Computed values

* Pt2B [P63/mmc], +2.25% shear strain between [0001] and [11-20]: HSE06 (remark: without LO-TO splitting) highest Γ-point phonon frequency 540 cm-1
* Rh2Ga2Sn [P-3m1]: r2SCAN (remark: without LO-TO splitting) highest Γ-point phonon frequency 232 cm-1
* PdAu2Zn2 [R-3m]: HISS (remark: without LO-TO splitting) highest Γ-point phonon frequency 178 cm-1
* ZnAlAsSe [No. 160]: PBEsol (remark: without LO-TO splitting) highest Γ-point phonon frequency 365 cm-1
* Sc3In2Al2N7 [R-3m], -2% biaxial strain in the (0001) plane: r2SCAN (remark: without LO-TO splitting) highest Γ-point phonon frequency 743 cm-1
* CdSnAsSb [No. 24]: r2SCAN (remark: without LO-TO splitting) highest Γ-point phonon frequency 206 cm-1
* ordered Hf0.25Zr0.25Ti0.5S2 [No. 156], under uniaxial strain of -3% in the [11-20] direction, other dimensions fixed: rVV10 (remark: without LO-TO splitting) highest Γ-point phonon frequency 366 cm-1
* ordered Sr0.25Ca0.75Te0.5S0.5 [No. 65], under biaxial strain of +1.5% in the (001) plane: r2SCAN (remark: without LO-TO splitting) highest Γ-point phonon frequency 258 cm-1
* Yb6LuScO2 [No. 225]: MACE-MPA-0 (machine-learned potential) (remark: without LO-TO splitting) highest Γ-point phonon frequency 200 cm-1
* Ta3W5 [No. 229]: r2SCAN (remark: without LO-TO splitting) highest Γ-point phonon frequency 212 cm-1
* anticotunnite Li2O: r²SCAN+D3(BJ)-ATM (remark: without LO-TO splitting) highest Γ-point phonon frequency 698 cm-1 [observed: Li2O (antifluorite, Fm-3m): highest zone-centre phonon 520 cm⁻¹ (powder, Raman spectroscopy)]
* alpha-WSnO4, ε_biax = +1.5% in the (001) plane, all other strains zero: r2SCAN (remark: without LO-TO splitting) highest Γ-point phonon frequency 968 cm-1 [observed: unstrained WSnO4 (Pnna): highest zone-centre phonon 778 cm⁻¹ (powder, micro-Raman spectroscopy)]
* V5Zn [No. 65]: PET-MAD-S 1.6 (machine-learned potential) (remark: without LO-TO splitting) highest Γ-point phonon frequency 301 cm-1
* Cs2NaIrO6 [No. 225]: MACE-MPA-0+D3(BJ) (machine-learned potential) (remark: without LO-TO splitting) highest Γ-point phonon frequency 730 cm-1
* Cu2GeS2Te [No. 44], uniaxial [010] strain of -1%: r2SCAN (remark: without LO-TO splitting) highest Γ-point phonon frequency 375 cm-1
* alpha-GeTe [No. 160], uniaxial [1-100] strain of -0.5%: HSE06 (remark: without LO-TO splitting) highest Γ-point phonon frequency 158 cm-1 [observed: unstrained GeTe (rhombohedral, R3m): highest zone-centre phonon 123 cm⁻¹ (A1 mode, Raman)]
* HfSiCSn [P3m1], on the lattice of GeSiCSn: PBEsol (remark: without LO-TO splitting) highest Γ-point phonon frequency 614 cm-1
* Ba3BeN2O [No. 123]: PBEsol (remark: without LO-TO splitting) highest Γ-point phonon frequency 1180 cm-1
* W2MoAl [P42/mmc]: PET-OMAD-S (machine-learned potential) (remark: without LO-TO splitting) highest Γ-point phonon frequency 351 cm-1
* Ta4Au [I4/m]: r2SCAN (remark: without LO-TO splitting) highest Γ-point phonon frequency 184 cm-1
* marcasite-type RuAs2 [Pnnm], +2% uniaxial strain along [001]: PBEsol (remark: without LO-TO splitting) highest Γ-point phonon frequency 304 cm-1
* CaLa2Zn [P4/mmm], -0.8% biaxial strain in the (100) plane: HSE06 (remark: without LO-TO splitting) highest Γ-point phonon frequency 145 cm-1
* CaLaRu2Sn2 [No. 99]: PBEsol (remark: without LO-TO splitting) highest Γ-point phonon frequency 220 cm-1
* Na2TlPO4 [No. 121]: PBEsol (remark: without LO-TO splitting) highest Γ-point phonon frequency 955 cm-1
* LuInO3 [No. 11]: PBEsol (remark: without LO-TO splitting) highest Γ-point phonon frequency 609 cm-1
* Ta2Si3C5 [No. 156]: PBEsol (remark: without LO-TO splitting) highest Γ-point phonon frequency 797 cm-1
* Zn2InGa3O8 [R-3m]: MACE-MPA-0 (machine-learned potential) (remark: without LO-TO splitting) highest Γ-point phonon frequency 618 cm-1
* ordered In0.5Al0.25Ga0.25As0.5Sb0.5 [No. 6], under biaxial strain of +3% in the (001) plane: optB88-vdW (remark: without LO-TO splitting) highest Γ-point phonon frequency 299 cm-1
* LiHTe [No. 40]: r2SCAN (remark: without LO-TO splitting) highest Γ-point phonon frequency 2089 cm-1
* Sr2RuZnO6 [No. 12]: MACE-MPA-0 (machine-learned potential) (remark: without LO-TO splitting) highest Γ-point phonon frequency 688 cm-1
* RbNa2As [No. 225]: LDA (remark: without LO-TO splitting) highest Γ-point phonon frequency 162 cm-1
* ordered TiS0.5Se0.5Te [No. 156]: r²SCAN+rVV10 (remark: without LO-TO splitting) highest Γ-point phonon frequency 341 cm-1